Calculations on AgSbS2 (space group R3m) with DFT-PBEsol yield a hole effective mass mh* harmonically averaged over directions of 0.585 m0, a Voigt–Reuss–Hill shear modulus of 15.50 GPa, an isotropic Young's modulus in the Voigt–Reuss–Hill (VRH) scheme of 43.09 GPa, a second-order elastic constant C11 of 81.18 GPa and a second-order elastic constant C12 of 42.24 GPa.
With DFT (LDA), we obtain for V2WTiO8 (space group Pm) a magnetization M of 0.27 μB per atom.
With PET-OMat-S (machine-learned potential), we obtain for PdAuSn8 (space group C222) a lowest q = 0 optical phonon frequency ν_opt (minus sign if imaginary) of 34.50 1/cm.
Calculations on Al3NPAs (space group P3m1) with DFT-PBE yield a Voigt–Reuss–Hill shear modulus of 37.13 GPa, an isotropic Young's modulus in the Voigt–Reuss–Hill (VRH) scheme of 97.87 GPa, a second-order elastic constant C11 of 130.1 GPa, a second-order elastic constant C12 of 71.99 GPa, a second-order elastic constant C13 of 52.00 GPa and a second-order elastic constant C33 of 199.8 GPa.
With DFT (LDA), we obtain for Li4AgF5 (space group R-3m) ((0001) in-plane biaxial strain of +1%) a calculated band gap of 2.24 eV.
With PET-OMat-S (machine-learned potential), we obtain for TiCuInAl (space group P4mm) a second-order elastic constant C44 of 63.86 GPa, a ν (Hill average) of 0.283, a longitudinal wave speed cL in a polycrystal of 5.139 km s⁻¹, an aggregate shear-wave velocity VS of 2.827 km s⁻¹ and a θD from the mean sound velocity of 369.3 K.
With DFT-PBEsol, we obtain for MnFe3Pd2Pt2 (space group P4mm) a mean density of states in a window of roughly ±0.2 eV centred on EF of 0.688 states/eV per atom, a spin polarisation near the Fermi level of -49.82 % and a largest local magnetic moment (spin contribution) of 3.707 Bohr magnetons.
With DFT-PBEsol, we obtain for ordered ZnS0.5Se0.5 (space group P3m1) (ordering with P3m1 symmetry, 12% of pairs unlike) an energy per atom referenced to the P3m1-ordered phase with 38% unlike pairs of -0.294 meV/atom.
Calculations on a 2D slab of bismuth trichloride with PW91 yield a valence band maximum below the vacuum level of 7.84 eV.
Calculations on zircon-type yttrium orthovanadate with DFT-PBEsol yield a density of 4.290 g/cm3, an average nearest-neighbour interatomic distance of 1.806 Å, an a-axis lattice constant of 7.108 Å, a unit cell dimension c of 6.246 Å and an average distance from the Y site to its 8 nearest neighbors of 2.353 Å. Measurements on YVO4 (I41/amd) find a density of 4.25 g/cm³ (zircon, calculated from X-ray cell) and a = 7.12, c = 6.29 Å (zircon).
With DFT-PBEsol, we obtain for ordered CuIn0.5Al0.5O2 (space group C2/m) ((010) in-plane biaxial strain of +1%) an a-axis lattice constant of 11.63 Å, a length of lattice vector b of 3.028 Å, a unit cell dimension c of 5.480 Å, a density of 5.788 g/cm3, an average nearest-neighbour interatomic distance of 1.902 Å and a shortest center-to-vertex distance in the O coordination polyhedron of 1.853 Å.
With DFT-PBEsol, we obtain for arsenic monosulfide (space group Fm-3m) (remark: doubtful) a mean density of states in a window of roughly ±0.2 eV centred on EF of 0.679 states/eV per atom and an average electron speed at the Fermi level of 11.28 10⁵ m/s.
Calculations on MgSc7 (space group P-6m2) ((0001) in-plane biaxial strain of +2.4%) with DFT-PBEsol yield a mean density of states in a window of roughly ±0.2 eV centred on EF of 1.884 states/eV per atom.
With DFT (LDA), we obtain for ordered Ga0.2Al0.8As (space group Imm2) ([001] axis strained uniaxially by +0.5%) a static εr of 12.1.
Calculations on Nowotny–Juza lithium zinc phosphide with rSCAN yield a V/N of 15.5 A^3/atom. Experimentally, LiZnP (F-43m) has a volume of 16.08 Å³/atom (diffraction).
Calculations on ZrTaNb4N6 (space group P3m1) with PET-MAD-S 1.6 (machine-learned potential) yield a second-order elastic constant C44 of 171.2 GPa.
Calculations on Ge2BiSb3S8 (space group Cm) with DFT (LDA) (remark: doubtful: it relaxed to a cell whose proportions differ from the given one's by over 8%) yield a V/N of 21.3 A^3/atom.
Calculations on ordered LaPd2Ga1.5Al1.5 (space group P6/mmm) ((10-10) in-plane biaxial strain of +1%) with PET-OMat-S (machine-learned potential) yield a strain energy of 1.933 meV/atom and an average in-plane stress (tensile positive) of 1.647 GPa.
Calculations on galena (lead(II) sulfide) (space group Fm-3m) (starting from the R3m structure) with DFT-PBE yield a calculated band gap of 0.47 eV. Measurements on it find a band gap of 0.4 eV (galena).
Calculations on marcasite-type osmium diantimonide (+2% strain along [100], no Poisson relaxation) with DFT-PBEsol (remark: doubtful: the gap is so narrow that the bands may be inverted) yield an electron effective mass m* of 0.65 m0.
With DFT-PBEsol, we obtain for lanthanum lutetium oxide (space group P3m1) ((0001)-plane biaxial strain: +2%, cell clamped out of plane) a static εr of 25.0. Experiment gives unstrained LaLuO3 (perovskite, Pnma) a static permittivity of 22 (single crystal).
Calculations on TaWCo6 (space group P4/mmm) with SevenNet-0 (machine-learned potential) yield a lowest q = 0 optical phonon frequency ν_opt (minus sign if imaginary) of 83.41 1/cm.
With WC, we obtain for In2GaNAs2 (space group P3m1) a mean density of states in a window of roughly ±0.2 eV centred on EF of 0.125 states/eV per atom.
Calculations on Ti3Co3Ge2Si (space group P-6) (at p = 12 GPa) with PET-OMAD-S (machine-learned potential) yield a V/N of 12.3 A^3/atom.
Calculations on ErEu2Rh2Ge2 (space group Pbcm) with PBE+U yield an a-axis lattice constant of 5.881 Å, a length of lattice vector b of 7.884 Å and a unit cell dimension c of 13.59 Å.
Calculations on ordered Ge1.5Si1.5N4 (space group R3) ((0001) in-plane biaxial strain of -2.4%) with MACE-MPA-0+D3(BJ) (machine-learned potential) yield a V/N of 10.2 A^3/atom.
Calculations on Co2Pd (space group P-3m1) ((0001) in-plane biaxial strain of -3%) with DFT-PBEsol yield a V/N of 11.5 A^3/atom.
Calculations on gallium sesquisulfide (space group R-3c) ((0001) in-plane biaxial strain of +3.6%) with DFT-PBEsol yield a lowest q = 0 optical phonon frequency ν_opt (minus sign if imaginary) of 80.46 1/cm.
With DFT-r2SCAN, we obtain for Cd2LiGe (space group F-43m) a calculated band gap of 0.00 eV.
Calculations on BaSrTi2O6 (space group P4/mmm) (+6.75% shear strain between [110] and [001]) with DFT-PBEsol yield an electron effective mass m* of 0.55 m0.
Calculations on AsGa3N2Sb2 (space group Cm) with DFT-PBEsol yield a mean distance between the As site and its first-shell neighbors of 1.973 Å.
With DFT-PBEsol, we obtain for ScCu2GaO4 (space group P-3m1) ((0001)-plane biaxial strain: +3%, cell clamped out of plane) an electron effective mass m* of 0.45 m0.